- Sc2Co in I4/mcm: HSE06 local spin moment on Sc 0.45 μ_B, local spin moment on Co 1.70 μ_B
- hexagonal Sc3In in P63/mmc: revPBE local spin moment on Sc 0.37 μ_B; vs experiment: ordered moment 0.051 μB (for Sc, magnetisation)
- hcp Sc in P63/mmc: BEEF-vdW local spin moment on Sc 0.31 μ_B
- C14 ScFe₂ in #194: LDA local spin moment on Sc 0.17 μ_B, local spin moment on Fe 1.14 μ_B
- MgCu2-type ScNi₂: r2SCAN+rVV10 local spin moment on Sc 0.00 μ_B, local spin moment on Ni 0.00 μ_B